crystal & symmetry & method & formation energy [eV per atom] & experiment \\
\hline
monoclinic Cs1 Mo2 O8 Y1 & P2/c, #13 & HSE06 & -2.46 & - \\
monoclinic Nd2 O2 Se3 Ti1 & C2/m, #12 & r2SCAN & -2.60 & - \\
tetragonal F2 Sn1 & P4/nmm, #129 & r2SCAN & -2.33 & F2 Sn1 (C2/c): formation enthalpy -672.1 kJ/mol (at 298 K, by solution calorimetry) \\
tetragonal ordered Ta$_{0.5}$Nb$_{2.5}$As$_2$Se$_5$ & I4mm, #107 & HSE06 & -0.80 & - \\
tetragonal Ba1 Cs2 F4 & I4/mmm, #139 & r2SCAN+rVV10 & -3.38 & - \\
rhombohedral C1 Ir7 Rh2 & R3m, #160 & r2SCAN & 0.13 & - \\
rhombohedral ordered Rb$_{0.25}$K$_{0.25}$Na$_{0.5}$Br & R$\bar{3}$m, #166 & r2SCAN+rVV10 & -1.87 & - \\
trigonal S6 Sb2 Sn1 Tl2 & P$\bar{3}$, #147 & r2SCAN+rVV10 & -0.43 & - \\
monoclinic Co1 K1 O4 Pb1 & P2/c, #13 & r2SCAN+rVV10 & -1.34 & - \\
monoclinic Al1 Cl3 & C2/m, #12 & rev-vdW-DF2 & -1.72 & formation enthalpy -704.2 kJ/mol (298.15 K) \\
LuCl3 & P63/mmc & rev-vdW-DF2 & -2.30 & LuCl3 (C2/m): formation enthalpy -954 kJ/mol (298 K) \\
KSn3SbTe5 & R3m & r2SCAN & -0.41 & - \\